First-principles data

When cubic Fe in Fm-3m, no. 225 is calculated with SevenNet-l3i5 (machine-learned potential), the shear modulus (Hill average) is 68.88 GPa, the Young's modulus (Hill average) is 174.2 GPa, the elastic constant C11 is 139.8 GPa, the elastic constant C12 is 114.9 GPa, the elastic constant C44 is 174.4 GPa and the Poisson's ratio (Hill average) is 0.264. In experiments on Fe (ferrite (bcc), Im-3m), the Young's modulus is 211 GPa (293 K, dynamic technique). In experiments on Fe (α, Im-3m), the shear modulus is 80 GPa (298 K). In experiments on Fe (α, bcc, Im-3m), the Poisson's ratio is 0.29.

When cuprokalininite (CuCr2S4) (at a pressure of 1.5 GPa) is calculated with SevenNet-0 (machine-learned potential), the volume is 16.8 Å³ per atom. In experiments on CuCr2S4 (Fd-3m) at ambient pressure, the volume is 16.91 Å³/atom (diffraction).

We ran GGA-PBE on hexagonal CuFe in P-6m2, no. 187 (-3% biaxial strain parallel to (10-10), zero out-of-plane strain) and found that its density of states within about 0.2 eV of the Fermi level is 0.755 states/eV per atom, its mean Fermi velocity is 3.850 10⁵ m/s, its spin polarisation near the Fermi level is -32.07 %, its largest spin moment on one atom is 2.295 μB, its energy relative to the unstrained cell is 22.48 meV/atom and its mean in-plane stress, positive in tension is -11.04 GPa. In experiments on unstrained Fe0.5Cu0.5 (alloy, Fm-3m), the ordered moment is 2.35 μB (for Fe, low-temperature saturation magnetization).

When TiMo2SnS8 in C2/m (+1.6% biaxial strain in the (001) plane) is calculated with GGA-PBE, the density of states within about 0.4 eV of the Fermi level is 0.510 states/eV per atom, the energy relative to the unstrained cell is 2.807 meV/atom and the mean in-plane stress, positive in tension is 1.508 GPa.